We ran r²SCAN on aluminum monoxycarbide in R-3m, rhombohedral and found that its mean atomic volume is 9.9 Å³ per atom.

We ran r2SCAN+U+rVV10 on Cr2 F12 Zn1 in P-1, triclinic and found that its mean atomic volume is 11.7 Å³ per atom.

When Ba2TaO3N in Cmcm is calculated with r²SCAN, the mean atomic volume is 16.3 Å³ per atom.

When Pd1 S3 Si1 in C2/m, monoclinic is calculated with r2SCAN+rVV10, the mean atomic volume is 20.7 Å³ per atom.

When F6 Mg2 Sr1 in P-31m, trigonal is calculated with r²SCAN, the mean atomic volume is 13.6 Å³ per atom.

We ran r2SCAN+U on potassium jarosite (KFe<sub>3</sub>(SO<sub>4</sub>)<sub>2</sub>(OH)<sub>6</sub>) and found that its mean atomic volume is 10.2 Å³ per atom.

When LiMnF4 in P21/c is calculated with r2SCAN+U, the mean atomic volume is 10.9 Å³ per atom.

We ran r²SCAN on LaYbO3 in Pnma and found that its mean atomic volume is 14.8 Å³ per atom. Measurements on LaYbO3 (Pna21) find a volume of 14.65 Å³/atom (diffraction).

We ran r²SCAN on LiNbO3-type LiReO<sub>3</sub> and found that its mean atomic volume is 10.0 Å³ per atom.

We ran r²SCAN on Ca10 O25 V6 in P-6, hexagonal and found that its mean atomic volume is 14.3 Å³ per atom.

When tungsten difluoride dioxide in Cmcm, orthorhombic is calculated with r2SCAN+rVV10, the mean atomic volume is 12.4 Å³ per atom.

We ran r2SCAN+rVV10 on CuCN2 in Cmcm and found that its mean atomic volume is 10.6 Å³ per atom. Experiment gives CuCN2 (Cmcm) a volume of 10.86 Å³/atom (diffraction).